First-principles data

Ca1 Li4 P2 [R3̄m]
functional: HSE06
computed minimum direct band gap: 2.800 eV
hole eff. mass (directional harmonic avg.): 0.410 m₀

ZrGeO4 [I41/amd]
functional: LDA
effective mass of electrons: 0.59 m₀

rutile MoO2 [P42/mnm], +2.4% shear strain between [110] and [001]
functional: HSE06
computed E_gap: 0.00 eV

rhombohedral ZnIn2S4 [R3m]
functional: TASK
computed E_gap: 1.06 eV
observed: band gap = 2.86 eV (single crystal, optical absorption at room temperature)